First-principles data

Sn₂O₃ (tin sesquioxide) (No. 148) by r²SCAN+rVV10 => shear modulus 24 GPa, Young's modulus 59 GPa
PbHfSiO5 (P-1) by r²SCAN => shear modulus 61 GPa, Young's modulus 150 GPa
Ta2NbMoCN3 (P3m1) by r²SCAN => shear modulus 235 GPa, Young's modulus 575 GPa
Al₃Ge₂As₃ (No. 160) by r²SCAN => shear modulus 47 GPa, Young's modulus 116 GPa
Cu₃ScSe₃ (No. 148) by r²SCAN+rVV10 => shear modulus 34 GPa, Young's modulus 89 GPa
NaN₃ (sodium azide) (No. 140) by r²SCAN => shear modulus 19 GPa, Young's modulus 49 GPa
(C₂H₆)(CH₄)(HCl)₂(PCl₂F) (No. 1) by r²SCAN+rVV10 => shear modulus 3 GPa, Young's modulus 7 GPa
Ca₂NiTiO₅ (No. 11) by r²SCAN+rVV10 => shear modulus 65 GPa, Young's modulus 172 GPa
K₃HTe (No. 221) by r²SCAN => shear modulus 13 GPa, Young's modulus 31 GPa
TaB2 (I41/amd) by r²SCAN => shear modulus 210 GPa, Young's modulus 517 GPa [measured: TaB2 (P6/mmm): shear modulus = 228 GPa (powder), Young's modulus = 551 GPa]
NiCu₂Zn (No. 139) by r²SCAN => shear modulus 56 GPa, Young's modulus 150 GPa
LiMgAg₆ (No. 225) by r²SCAN => shear modulus 16 GPa, Young's modulus 44 GPa
CoAl(BO3)2 (P21/c) by r²SCAN => shear modulus 157 GPa, Young's modulus 385 GPa
InPSe₂S₂ (No. 81) by r²SCAN+rVV10 => shear modulus 14 GPa, Young's modulus 35 GPa
PbPoO₃ (No. 9) by r²SCAN => shear modulus 12 GPa, Young's modulus 34 GPa
Lu₂GeI₂ (No. 166) by r²SCAN+D4 => shear modulus 16 GPa, Young's modulus 40 GPa
BaNiO₃ (barium nickelate) (No. 185) by LDA => shear modulus 39 GPa, Young's modulus 102 GPa
MgTaV₂O₆ (No. 1) by r²SCAN+U => shear modulus 92 GPa, Young's modulus 238 GPa
Na₄B₅C₅ (No. 8) by r²SCAN => shear modulus 76 GPa, Young's modulus 191 GPa
Tl₂MgNiAl₁₄F₄₈ (No. 160) by r²SCAN => shear modulus 53 GPa, Young's modulus 129 GPa
Zn(C₂H₃O₂)₂·2H₂O (No. 15) by r²SCAN+rVV10 => shear modulus 8 GPa, Young's modulus 22 GPa
D019 Ti3In (P63/mmc) by PBEsol => shear modulus 47 GPa, Young's modulus 124 GPa
Na₄Li₈Sn₃Sb (No. 160) by r²SCAN => shear modulus 19 GPa, Young's modulus 46 GPa
MgCd₂As₂ (No. 142) by r²SCAN+rVV10 => shear modulus 23 GPa, Young's modulus 60 GPa
CsZn₂As₂ (No. 139) by r²SCAN => shear modulus 20 GPa, Young's modulus 50 GPa
K₂Ti₃O₇ (No. 11) by r²SCAN+U => shear modulus 43 GPa, Young's modulus 112 GPa
NaCu₃O₂ (No. 72) by r²SCAN+U => shear modulus 20 GPa, Young's modulus 56 GPa
LiInTe₂ (lithium indium telluride) (No. 115) by r²SCAN+rVV10 => shear modulus 12 GPa, Young's modulus 32 GPa
Ga₅P₃Se₃ (No. 25) by r²SCAN+rVV10 => shear modulus 38 GPa, Young's modulus 94 GPa
Cu₃GaS₄ (No. 121) by r²SCAN => shear modulus 25 GPa, Young's modulus 69 GPa
K₃Ca₂Mo₂O₈(AsO₄) (No. 15) by r²SCAN => shear modulus 24 GPa, Young's modulus 61 GPa
TaGe₂ (tantalum digermanide) (No. 180) by r²SCAN => shear modulus 118 GPa, Young's modulus 284 GPa